{"formula": "Al2Cr2Te5", "sg": "P6_3/mmc, no. 194", "xc": "r2SCAN+rVV10", "volume [Å³/atom]": 28.5}
{"formula": "GeSeS", "sg": "P2_1/c, no. 14", "xc": "r2SCAN+D4", "volume [Å³/atom]": 26.1}
{"formula": "Co18Ni14IrCu11", "sg": "R3m, no. 160", "xc": "DFT-r2SCAN", "volume [Å³/atom]": 10.9}
{"formula": "Mg2Ge3As2Te", "sg": "P-4m2, no. 115", "xc": "r2SCAN+rVV10", "volume [Å³/atom]": 26.0}
{"formula": "Ni2Ir11CdSn12Bi2", "sg": "P-3m1, no. 164", "xc": "DFT-r2SCAN", "volume [Å³/atom]": 20.0}
{"formula": "marcasite-type nickel diselenide", "sg": "Pnnm, no. 58", "lab value": "NiSe2 (Pa-3): volume = 17.65 Å³/atom (diffraction)", "xc": "r2SCAN+rVV10", "volume [Å³/atom]": 18.4}
{"formula": "CuNb2O6", "sg": "P21/c", "lab value": "CuNb2O6 (Pbcn): volume = 11.26 Å³/atom (diffraction)", "xc": "DFT-HSE06", "volume [Å³/atom]": 12.2}
{"formula": "RbY7Te20", "sg": "C2/c, no. 15", "xc": "r2SCAN+rVV10", "volume [Å³/atom]": 31.7}
{"formula": "Ca3SnTe4", "sg": "Pm-3m", "xc": "r2SCAN+rVV10", "volume [Å³/atom]": 31.9}
{"formula": "Bi2Si2O7", "sg": "C2/m", "xc": "B3LYP", "volume [Å³/atom]": 14.3}
{"formula": "La7TbBi7IO32", "sg": "P1, no. 1", "xc": "DFT-r2SCAN", "volume [Å³/atom]": 14.7}
{"formula": "β-Zn2V2O7", "sg": "C2/m", "lab value": "volume = 12.71 Å³/atom (diffraction)", "xc": "DFT-r2SCAN", "volume [Å³/atom]": 12.1}
{"formula": "LiBa15GdNi15O32", "sg": "P1", "xc": "r2SCAN+U", "volume [Å³/atom]": 15.5}
{"formula": "CaY2ZrTe6", "sg": "C2/m, no. 12", "xc": "r2SCAN+rVV10", "volume [Å³/atom]": 33.4}
{"formula": "Mo4CoIr3", "sg": "Pmm2, no. 25", "xc": "DFT-r2SCAN", "volume [Å³/atom]": 14.3}
{"formula": "Zr4NbMo12SbO48", "sg": "P3, no. 143", "xc": "r2SCAN+rVV10", "volume [Å³/atom]": 15.1}
{"formula": "CuAl3P2Se2", "sg": "P-4m2, no. 115", "xc": "DFT-HSE06", "volume [Å³/atom]": 21.2}
{"formula": "HgHfO3", "sg": "P-1", "xc": "DFT-HSE06", "volume [Å³/atom]": 15.2}
{"formula": "Li23N8H", "sg": "Pmn2_1, no. 31", "xc": "DFT-HSE06", "volume [Å³/atom]": 8.4}
{"formula": "iron(III) oxide (Fe2O3)", "sg": "Pbca, no. 61", "lab value": "Fe2O3 (R-3c): volume = 10.06 Å³/atom (diffraction)", "xc": "DFT-r2SCAN", "volume [Å³/atom]": 9.8}
{"formula": "Li3SiTe3", "sg": "P-31m, no. 162", "xc": "r2SCAN+rVV10", "volume [Å³/atom]": 27.6}
{"formula": "YZr3ON3", "sg": "Pm-3m, no. 221", "xc": "DFT-r2SCAN", "volume [Å³/atom]": 12.6}
{"formula": "RbZr2SeS3", "sg": "Cmcm, no. 63", "xc": "r2SCAN+rVV10", "volume [Å³/atom]": 28.0}
{"formula": "Ga4SnSe7", "sg": "Pc, no. 7", "lab value": "volume = 26.25 Å³/atom (293 K, diffraction)", "xc": "r2SCAN+rVV10", "volume [Å³/atom]": 26.4}
{"formula": "PtGe15O32", "sg": "C2, no. 5", "xc": "r2SCANh", "volume [Å³/atom]": 9.1}
{"formula": "CaAg3Nb11O30", "sg": "R3, no. 146", "xc": "DFT-r2SCAN", "volume [Å³/atom]": 12.4}
{"formula": "Ba2MgTeO6", "sg": "P-3m1", "xc": "DFT-r2SCAN", "volume [Å³/atom]": 13.8}
{"formula": "Li2Tl2GeS4", "sg": "C222", "xc": "DFT-r2SCAN", "volume [Å³/atom]": 24.4}
{"formula": "ordered Mg0.25Hg0.5Zn0.25Te", "sg": "I-42m, no. 121", "xc": "r2SCAN+rVV10", "volume [Å³/atom]": 32.6}
{"formula": "PtAu7", "sg": "Fm-3m, no. 225", "xc": "DFT-r2SCAN", "volume [Å³/atom]": 17.2}
{"formula": "CaY2HfSe6", "sg": "C2/m", "xc": "r2SCAN+rVV10", "volume [Å³/atom]": 28.0}
{"formula": "SrMgO2", "sg": "P63/mmc", "xc": "DFT-HSE06", "volume [Å³/atom]": 12.8}